DFT results

Cs2OsCl6 (Fm-3m, #225) | AM05 | net magnetic moment: 0.22 μB per atom
Rb2PdH4 (I4/mmm, #139) | PET-OMAD-S (machine-learned potential) | volume: 20.5 Å³ per atom [experiment: Rb2PdH4 (P42/mnm): volume 20.60 Å³/atom (diffraction)]
Pb3Sn2SeTe4 (I4/mmm, #139), (100) facet, thickness t = 8.9 Å | LDA | calculated band gap: 0.24 eV
Ba2Ta2O7 (C2/m) | MACE-MPA-0 (machine-learned potential) | shear modulus (Hill average): 22.11 GPa | Young's modulus (Hill average): 58.49 GPa | Poisson's ratio (Hill average): 0.323 | longitudinal speed of sound in a polycrystal: 3.971 km/s | transverse speed of sound in a polycrystal: 2.033 km/s | elastic Debye temperature: 245.3 K
HgSe (Pmn21), (100) surface, 3.9 Å film | mTASK | calculated smallest direct gap: 1.695 eV [experiment: bulk HgSe (F-43m): band gap 0.0 eV (zero-gap material)]
WIrCo2, (010) film, approximately 9 Å in thickness, {10-10}-oriented in the parent hexagonal frame, ruthenium in place of the outermost iridium | GGA-PBEsol | mean distance to the nearest neighbour: 2.464 Å | height between the outermost atoms: 7.269 Å | distance from a replaced site to the nearest atom of the rest of the film: 2.497 Å
HfZrAsP (P-6m2), (11-20) surface, 5.5 Å film | HSE06 (remark: doubtful: it includes the strain energy of another functional's geometry) | surface energy: 1.74 J/m²
ordered In0.75Al0.25P0.25Sb0.75 (R3m, #160) | PET-OMAD-S (machine-learned potential) | formation energy: -0.08 eV per atom
ordered Cd0.5Hg0.5Te (P3m1, #156), bismuth atom occupying a tellurium lattice site (BiTe) (site 4 of 6), 1 in every 24 substituted | HSE06 (remark: doubtful: it includes the strain energy of another functional's geometry) | substitution energy: 1.49 eV
Sc2InS (R3m, #160), (11-20) facet, thickness t = 5.3 Å | r2SCAN+SOC | work function: 3.31 eV
PdSeS (P3m1, #156) | r²SCAN | density of states within about 0.4 eV of the Fermi level: 0.334 states/eV per atom
SrAu2ZnGa (I-4m2, #119) | r²SCAN | calculated band gap: 0.00 eV